orthorhombic Ba₂HgAsP (Cmc2₁) / MACE-MPA-0 (machine-learned potential) / volume 32 Å3/atom
hexagonal MgPdGa (P6̄2m) / DFT (PBEsol) / volume 16 Å3/atom
monoclinic BiSb₃S₈ (Cm) / rev-vdW-DF2 / volume 24 Å3/atom
monoclinic K₂Cd₂F₂Br₃Cl (Pm) / r2SCAN meta-GGA / volume 28 Å3/atom
monoclinic Sn₅HgSe₆ (C2/m) / DFT (PBEsol) / volume 26 Å3/atom
rhombohedral barium metasilicate (BaSiO₃) (R3̄m) / DFT (PBEsol) / volume 12 Å3/atom
monoclinic Ag₂Al₂SSe₃ (C2) / HSE06 hybrid DFT / volume 24 Å3/atom
SnSe (P21/m) / DFT-LDA / volume 25 Å3/atom [measured: SnSe (Fm-3m): volume = 27.27 Å³/atom (diffraction)]
tetragonal Mg₂ZrRh (I4/mmm) / r2SCAN meta-GGA / volume 19 Å3/atom
ZrTaAlC (Imm2) / r2SCAN meta-GGA / volume 16 Å3/atom
InGaNb2O8 (P2) / SevenNet-0 (machine-learned potential) / volume 12 Å3/atom
orthorhombic RbCO (Fmmm) / HSE06 hybrid DFT / volume 19 Å3/atom
orthorhombic Hf₂TaAg (Ama2) / r2SCAN meta-GGA / volume 19 Å3/atom
cubic Li₄YLu₃Pt₄Ge₄ (P4̄3m) / PET-OMAD-S (machine-learned potential) / volume 16 Å3/atom
tetragonal ZrPt₄Hg₄ (I4/mmm) / MACE-MPA-0 (machine-learned potential) / volume 18 Å3/atom
Ca3Sn (P63/m) / DFT (PBEsol) / volume 30 Å3/atom
monoclinic CaZnTeO₅ (C2/c) / r2SCAN meta-GGA / volume 13 Å3/atom
ZrCd (P4/nmm) / r2SCAN meta-GGA / volume 22 Å3/atom
tetragonal Ir₂CoZn (P4mm) / SevenNet-l3i5 (machine-learned potential) / volume 14 Å3/atom
vacancy-ordered double perovskite rubidium hexachlorozirconate / r2SCAN meta-GGA / volume 30 Å3/atom [measured: volume = 29.29 Å³/atom (diffraction)]
La2Pd6Al (R-3m) / MACE-MPA-0 (machine-learned potential) / volume 19 Å3/atom
monoclinic Li₂H₈AsPC₂O₆ (P2₁) / r2SCAN+D3(BJ) / volume 10 Å3/atom
tetragonal TiMo₈ (I4/mmm) / r2SCAN meta-GGA / volume 16 Å3/atom
Ga5NPAs3 (Imm2) / r2SCAN meta-GGA / volume 20 Å3/atom
trigonal samarium oxysulfide (Sm₂O₂S) (P3̄m1) / DFT (PBEsol) / volume 17 Å3/atom [measured: volume = 17.64 Å³/atom (diffraction)]
monoclinic MnCo₂Ni₁₂ (C2/m) / vdW-DF2 / volume 12 Å3/atom
monoclinic LaRuPbSi (P2₁/m) / r2SCAN+rVV10 / volume 22 Å3/atom
rhombohedral Sc₃AlTe₆ (R3̄) / DFT (PBEsol) / volume 27 Å3/atom
Zn3SiGe2P6 (C2) / HSE06 hybrid DFT / volume 20 Å3/atom
monoclinic Hg₂Mg₅CdTe₈ (Pm) / PET-OMat-S (machine-learned potential) / volume 35 Å3/atom
tetragonal V₂RhPd₂ (I4/mmm) / r2SCAN meta-GGA / volume 14 Å3/atom
tetragonal AgCu₉ (P4/m) / r2SCAN meta-GGA / volume 12 Å3/atom